Computed values

With r2SCAN, we obtain for Ca4Ga3 (R-3m, no. 166) a number of electrons in occupied 4s states per Ga atom of 1.6, an occupied Ga 4s band centre relative to EF of -5.76 eV, a number of electrons in occupied 4p states per Ga atom of 3.0 and an occupied Ga 4p band centre relative to EF of -1.20 eV. Calculations on Ba2LaZrO6 (C2/m, no. 12) with r2SCAN yield a C44 of 39.1 GPa, a C55 of 48.6 GPa, a C66 of 31.9 GPa, a C15 of -7.5 GPa, a C25 of -7.2 GPa and a C35 of -15.2 GPa. Calculations on MgMnF6 (P-31c, no. 163) with r2SCAN+U yield a formation energy from the elements of -3.04 eV/atom. With r2SCAN+rVV10, we obtain for HoSCl (Pmmn) a mean Ho Bader volume of 15.0 Å³, a mean S Bader volume of 30.3 Å³ and a mean Cl Bader volume of 32.4 Å³. Calculations on K4Pa3TaN8 (R-3m, no. 166) with r2SCAN yield an energy above the hull (EAH) of 65 meV/atom, a cohesive energy per atom of 5.57 eV/atom, a crystallographic density Dx of 7.07 g/cm^3 and a formation energy with SOC of -1.290 eV/atom. Calculations on K2PdSe2 (Immm) with r2SCAN+rVV10 yield an electron band mass of 0.58 mₑ. With r2SCAN, we obtain for CaZn5 (P6/mmm, no. 191) a mean Bader charge on calcium atoms of 1.37 e and a mean Bader charge on zinc atoms of -0.27 e. With r2SCAN+rVV10, we obtain for C7H10BrNO4S (P-1, no. 2) a splitting of the top two valence bands of 0.00 eV. With r2SCAN, we obtain for La3Au2Al7 (R-3m, no. 166) an ε2^inter(0.5 eV) of 43, an ε2^inter(0.75 eV) of 38, an ε2^inter(1 eV) of 46, an ε2^inter(1.25 eV) of 40, an ε2^inter(1.5 eV) of 37 and an ε2^inter(2 eV) of 30. Calculations on MgRh2Pt8 (C2/m) with r2SCAN yield a mean Bader charge on magnesium atoms of 1.66 e, a mean Bader charge on rhodium atoms of 0.23 e and a mean Bader charge on platinum atoms of -0.27 e. Calculations on Sc2FeAl4Si2 (I4/mmm) with r2SCAN yield a ρλ figure of merit along the worst transport axis of 27.0 ×10⁻¹⁶ Ω m². With r2SCAN, we obtain for Sc2MgGeC (P4/mmm) an abs. cross section per particle volume (small sphere in water, 400–700 nm) of 11 μm²/μm³ and an abs. cross section per particle volume (small sphere in water, 700–1350 nm) of 4.1 μm²/μm³. With r2SCAN+rVV10, we obtain for RbSnSeS2 (P-1, no. 2) a calculated band gap of 1.44 eV. With r2SCAN, we obtain for CeYSeS (R3m, no. 160) an ε2^inter(3 eV) of 2.0 and an ε2^inter(5 eV) of 5.2. With r2SCAN, we obtain for Y2Cr4Co3C3 (C2/c, no. 15) a mean atomic volume of 12.7 Å³ per atom. Calculations on V5Si3 (I4/mcm) with r2SCAN yield a bare conduction-electron plasma energy Ep of 3.15 eV, an unscreened plasma energy (minimum over polarisation directions) of 3.09 eV, a position of the lowest plasmon resonance of 20.61 eV, a total solar absorptance of an opaque surface of 42 %, a daylight transmission at 10 nm thickness of 23 % and a width of the hyperbolic frequency range of 0.00 eV. Experiment gives it a plasma energy of 2.9 eV (Drude fit to optical constants).